First-principles data

## C3Ge5 (P-43m, no. 215)
PW91 results
bulk elastic modulus: 103 GPa

## O2Se (Pmc21, no. 26)
PBE+D3(BJ) results
first-shell Se bond distance (max.): 1.836 angstrom

## O3SnZn (R32, no. 155), -2.4% biaxial strain in the (0001) plane
PBE results
remark: doubtful
total energy per atom referenced to zero strain: 13.94 meV atom⁻¹

## spinel CdIn2O4 (Fd-3m), +1.5% biaxial strain in the (001) plane
PBEsol results
mass density: 6.911 g/cm^3
mean nearest-neighbour distance: 2.176 angstrom
d_min(Cd–first shell): 2.205 angstrom
first-shell Cd bond distance (max.): 2.205 angstrom
lattice strain Δd/d0 of the (001) planes: -2.045 %
experimental value: unstrained CdIn2O4 (spinel, Fd-3m): density 6.92 g/cm³ (powder)

## hexagonal-diamond Ge (P63/mmc), at 3 GPa
r²SCAN results
cell volume per atom: 22 Å³/atom
experimental value: Ge (Fd-3m) at ambient pressure: volume 22.63 Å³/atom (diffraction)

## rhombohedral perovskite Cl3CsGe, -0.75% uniaxial strain along [1-100]
PBE results
lowest ω_opt(Γ) (< 0 if imaginary): 25.00 cm⁻¹

## Br2IRb (P4/mmm, no. 123)
PET-MAD-S 1.6 (machine-learned potential) results
stiffness matrix element C11: 12.12 GPa
stiffness matrix element C12: 6.84 GPa
stiffness matrix element C13: 0.08 GPa
stiffness matrix element C33: 31.90 GPa
stiffness matrix element C44: -1.51 GPa

## CN4Nb2Ti3 (R3m, no. 160), +2% uniaxial strain along [0001], other dimensions held
PBEsol results
calculated Eg: 0.0 eV

## MgO3Zn2 (Cmc21, no. 36)
PBEsol results
remark: doubtful
hole effective mass mh* harmonically averaged over directions: 0.795 m0

## 1T-LiS2V
rev-vdW-DF2 results
D(E) averaged from about 0.2 eV below to about 0.2 eV above EF: 0.428 states/eV per atom
mean Fermi speed: 3.004 10⁵ m/s

## theta-CuGa2 (P4/mmm, no. 123), +4.5% biaxial strain in the (001) plane, other dimensions held
LDA results
remark: doubtful
total energy per atom referenced to zero strain: 33.10 meV atom⁻¹

## MnFePt2 (Pmmm)
PBE results
magnetic moment per atom: 0.0 μB/atom